First-principles data

MACE-MPA-0 (machine-learned potential) predicts that SiO2 (Ama2) (at 16 GPa) has a volume per atom of 11.4 Å^3/atom. As measured, SiO2 (P3221) at ambient pressure has a volume of 12.56 Å³/atom (diffraction).
r2SCAN predicts that Ca2Ga2O5 (Ima2) (+1.2% uniaxial strain along [010]) has an onset of the high-absorption region (α ≥ 10/μm) of 4.881 eV, a power reflection coefficient at 589 nm of 10.14 %, a n(589 nm) of 1.935, a k (589 nm) of 0.000, a n(193 nm) of 2.348 and a k (193 nm) of 0.422.
vdW-DF-cx predicts that Ag3PS4 (P-43m) has an isotropic shear modulus μ (Hill approximation) of 10.86 GPa, a Hill Young's modulus E_H of 30.74 GPa, an elastic modulus C11 of 70.97 GPa, an elastic modulus C12 of 55.38 GPa, an elastic modulus C44 of 13.56 GPa and a Poisson's ratio ν_H in the Hill approximation of 0.415.
HSE06 gives Mg2La2Sb2N (I4/mmm) a B_0 of 64 GPa.
OFR2 predicts that Eu2O2S (P-3m1) has a net magnetic moment μ of 2.40 Bohr magnetons per atom.
PBEsol predicts that Bi2O2Se (I4/mmm) (-2.4% uniaxial strain along [100], other dimensions held) has a hole conductivity effective mass (directional harmonic mean) of 0.455 m_e, a strain-induced change in total energy of 5.944 meV per atom and a uniaxial stress (tension positive) of -4.161 GPa. In experiments on unstrained Bi2O2Se (I4/mmm), the hole mass is 2.41 m_e (single crystal, longitudinal, ARPES).
PBEsol+DMFT gives Ca2ZnCuO4 (Cmmm) a max. long-lived d moment (PM state) of 0.043 μ_B, a highest instantaneous on-site magnetic moment of the d electrons of 0.675 μ_B and a quasiparticle mass enhancement 1/Z of 1.171.
r²SCAN+D3(BJ) gives C7H7ClN2S (P-1) (at 2 GPa) a calculated E_g^dir of 3.514 eV.
r2SCAN gives Hf2N2Se (Immm) an onset of the high-absorption region (α ≥ 10/μm) of 3.444 eV, a power reflection coefficient at 589 nm of 24.88 %, a n(589 nm) of 2.991, a k (589 nm) of 0.000 and a k (193 nm) of 1.366.
r²SCAN+D3(BJ) predicts that C4F6 (R-3m) (at 6 GPa) (remark: doubtful) has an average electron effective mass of 3.08 m_e.
r²SCAN+rVV10 gives Ge2H12B2N2 (P21/c) a crystallographic density D_x of 2.030 g cm⁻³, an avg. NN distance r_NN of 1.256 angstrom, a cell length a of 4.466 angstrom and an average distance from the Ge site to its 2 nearest neighbors of 1.532 angstrom.
PET-OMAD-S+D3(BJ) (machine-learned potential) gives As4Te5 (P21/m) (at 0.5 GPa) a volume per atom of 26.6 Å^3/atom.
r2SCAN gives NbNi4Al (F-43m) a Poisson's ratio ν_H in the Hill approximation of 0.317, an aggregate compressional wave velocity V_P of 6.444 km s⁻¹, a transverse sound velocity v_t of the polycrystalline aggregate of 3.338 km s⁻¹ and a θ_D from the mean sound velocity of 483.5 K.
LDA gives W2ReSSe5 (Cm) a calculated band gap of 0.00 eV.
r2SCAN predicts that rutile SnO2 has a B_0 of 208 GPa. In experiments on it, the bulk modulus is 212.3 GPa (single crystal, 298 K, ultrasonic pulse superposition).
PBEsol gives DyInSe2 (R-3m) a volume per atom of 26.9 Å^3/atom.